Simulation summary

cubic erbium indium fluoride ErInF₆ (space group Fm3̄m) by HSE06 (remark: 4f levels left out) → calculated minimum direct band gap 8.26 eV, calculated electronic band gap Eg with SOC included 8.26 eV
NaInTe2 (space group I4/mcm) by HSE06 → calculated minimum direct band gap 1.59 eV, calculated electronic band gap Eg with SOC included 1.30 eV, ρ_calc 5.16 g/cc, ΔE vs. competing phases 20 meV atom⁻¹
orthorhombic SnICl (space group Pnma) by HSE06 → calculated minimum direct band gap 3.15 eV, calculated electronic band gap Eg with SOC included 2.97 eV
skutterudite CoAs₃ by HSE06 → calculated minimum direct band gap 0.66 eV [experimental value: band gap 0.18 eV (polycrystal, approximate, thermal activation, hot-pressed, Hall coefficient vs temperature)]
YAlSe3 (space group Pm) by HSE06 → calculated minimum direct band gap 2.48 eV, calculated electronic band gap Eg with SOC included 2.36 eV
monoclinic Zn₃Te₂Se (space group Cc) by HSE06 → calculated minimum direct band gap 2.23 eV, calculated electronic band gap Eg with SOC included 1.99 eV
Ca3WO6 (space group P21/c) by HSEsol → calculated minimum direct band gap 4.96 eV, calculated electronic band gap Eg with SOC included 4.70 eV, ρ_calc 5.30 g/cc, ΔE vs. competing phases 14 meV atom⁻¹ [experimental value: band gap 3.6 eV (powder, diffuse reflectance)]
monoclinic LaSr₂SbO₆ (space group P2₁/c) by HSE06 → calculated minimum direct band gap 5.72 eV
CaCl2-type CaBr₂ (space group Pnnm), no spin by r²SCAN → calculated minimum direct band gap 5.18 eV
hexagonal tungsten molybdenum selenide WMo₃Se₈ (space group P6̄m2) by HSE06 → calculated minimum direct band gap 1.72 eV, calculated electronic band gap Eg with SOC included 1.19 eV
Sr2Bi2S5 (space group Pnma) by r²SCAN+rVV10 → calculated minimum direct band gap 1.54 eV
β-Al₂SrO₄ (space group P6₃22) by HSE06 → calculated minimum direct band gap 5.37 eV, calculated electronic band gap Eg with SOC included 5.15 eV [experimental value: Al2SrO4 (P21): band gap 6.5 eV, optical gap 6.5 eV (onset of fundamental absorption in VUV spectra)]